ordered W0.5Mo0.5 (space group Cmmm), +1% biaxial strain in the (001) plane by MACE-MPA-0 (machine-learned potential) -> V/N 16.0 Å^3/atom
GaPt2 (space group P-62m) by PET-OMat-S (machine-learned potential) -> V/N 15.3 Å^3/atom; vs experimental value: GaPt2 (Pmma): volume 14.74 Å³/atom (diffraction)